Within HSE06, V6NiPt (Pm-3) is found to have a Poisson's ratio (Hill average) of 0.291, a longitudinal speed of sound in a polycrystal of 6.586 km/s, a transverse speed of sound in a polycrystal of 3.576 km/s and an elastic Debye temperature of 506.2 K.

Within r²SCAN+SOC, MoN (molybdenum mononitride) (P63/mmc) (+2.4% equibiaxial strain in (11-20)) is found to have a density of states within about 0.2 eV of the Fermi level of 0.375 states/eV per atom, an energy relative to the unstrained cell of 27.15 meV/atom and a mean in-plane stress, positive in tension of 17.41 GPa.

ordered Mg0.5Cd0.25Zn0.25O (R-3m) (under uniaxial strain of +3% in the [0001] direction) was studied in MACE-MPA-0 (machine-learned potential), where its volume equals 10.9 Å³/atom.

CaLaPt4 (C2/m) was studied in r²SCAN+SOC, where its density of states within about 0.4 eV of the Fermi level equals 0.559 states/eV per atom.

Within N12, MgY2SnN4 (I-42m) is found to have a mean electronic relative permittivity of 6.300, a long-wavelength refractive index (mean over directions) of 2.510 and a birefringence (extraordinary less ordinary index) of 0.021.

Within PBEsol, Hg4ZnS5 (I-4m2) is found to have a lowest optical phonon at the zone centre (negative if imaginary) of 21.36 cm⁻¹.

Within LDA, HfPtSi (F-43m) is found to have an energy of formation of -1.04 eV/atom.

Within PET-MAD-S 1.6 (machine-learned potential), ordered Sn0.5Si2Ge1.5C (Imm2) is found to have a bulk modulus of 106 GPa.

MoSe3 (molybdenum triselenide) (P6322) was studied in PBEsol+DMFT, where its largest lasting moment of a d shell in the paramagnet equals 0.171 μB, its largest instantaneous moment of a d shell equals 1.807 μB and its mass enhancement of the quasiparticles equals 1.073.

Y6Co4NiPd (I4/mmm) (under uniaxial strain of +2.4% in the [100] direction) was studied in optB88-vdW, where its net moment equals 0.18 μB/atom.

Zn4SeS3F4 (P1) was studied in PET-MAD-S 1.6+D3(BJ) (machine-learned potential), where its shear modulus (Hill average) equals 11.97 GPa, its Young's modulus (Hill average) equals 29.71 GPa, its highest zone-centre vibration of the computed cell equals 526.6 cm⁻¹, its energy of mixing from ZnSeF and ZnSF in the C2 structure equals 0.884 meV/atom, its Poisson's ratio (Hill average) equals 0.242 and its longitudinal speed of sound in a polycrystal equals 3.082 km/s.

Cd3SSe2 (P3m1) was studied in r²SCAN, where its volume equals 27.7 Å³/atom.

Within SOGGA11, Sc6Ni2PdZn3 (Cmmm) is found to have a calculated band gap of 0.00 eV.

Within r²SCAN+rVV10, MgBe2F6 (P-31m) is found to have an energy of formation of -3.50 eV/atom.

Within r²SCAN+rVV10, ZrHf2SSe5 (P3m1) (-1.5% uniaxial strain along [11-20], other dimensions held) is found to have a lowest optical phonon at the zone centre (negative if imaginary) of 18.44 cm⁻¹.

SrPbCu4O4 (I-4m2) was studied in r²SCAN, where its hole mass (harmonic mean over directions) equals 0.891 m_e and its highest zone-centre vibration of the computed cell equals 606.4 cm⁻¹.

CaZnSi2 (R-3m) was studied in AM05, where its energy of formation equals -0.14 eV/atom.

Within r²SCAN+D3(BJ), MgMn2O8 (P-3m1) is found to have a volume of 13.4 Å³/atom.

Within HSE06, CoCu5 (Cmmm) (keeping the PdCu5 lattice) is found to have a density of states within about 0.2 eV of the Fermi level of 0.258 states/eV per atom, a spin polarisation near the Fermi level of -7.26 % and a largest spin moment on one atom of 2.016 μB.

BaMg4Ga2Al (P4/mmm) was studied in PBEsol, where its volume equals 24.5 Å³/atom.

Cu2MoBr6 (R-3) (+2.4% biaxial strain in the (0001) plane) was studied in HSEsol, where its largest spin moment on one atom equals 1.730 μB.

Pt3AuZn4 (P4/mmm) was studied in r²SCAN+SOC, where its volume equals 14.5 Å³/atom.

Ba2NiAgAs2 (P-6m2) was studied in PET-OMat-S (machine-learned potential), where its energy of formation equals -0.69 eV/atom.

Within LDA+U, VClBr3 (Pmn21) (at 3 GPa) is found to have a largest spin moment on one atom of 1.069 μB.

Within LDA, full-Heusler MnFe2Si ([110], [001] shear strain component = +2.4%) is found to have a net moment of 0.75 μB/atom. Experimentally, unstrained MnFe2Si (Fm-3m) has a saturation moment per atom of 0.625 μB (isothermal magnetization at 100 K).

Within OFR2, V6C3N (R3) is found to have a density of states within about 0.2 eV of the Fermi level of 0.658 states/eV per atom.

Within PBEsol, LuInNb2O8 (Cm) is found to have a lowest optical phonon at the zone centre (negative if imaginary) of 61.67 cm⁻¹, a mean electronic relative permittivity of 4.495 and a long-wavelength refractive index (mean over directions) of 2.120.

Within LDA, Ru4Cu3NiP4 (P-43m) (keeping the Ru4NiPd3P4 lattice) (remark: doubtful) is found to have a density of states within about 0.4 eV of the Fermi level of 0.457 states/eV per atom.

PdAl2 (Fm-3m) was studied in r²SCAN, where its volume equals 17.1 Å³/atom.

Within GFN1-xTB (tight binding), ordered Sn0.5Ge3.5C (I-4m2) (+1% equibiaxial strain in (100)) is found to have a density of states within about 0.2 eV of the Fermi level of 0.190 states/eV per atom, an energy relative to the unstrained cell of 0.343 meV/atom and a mean in-plane stress, positive in tension of 0.678 GPa.

Within MACE-MPA-0 (machine-learned potential), ScTiCo4Al2 (P4/mmm) is found to have a bulk modulus of 172 GPa.

Within PET-OMat-S (machine-learned potential), NaLaTe2 (R-3m) (remark: without LO-TO splitting) is found to have a top optical phonon of 149 cm-1.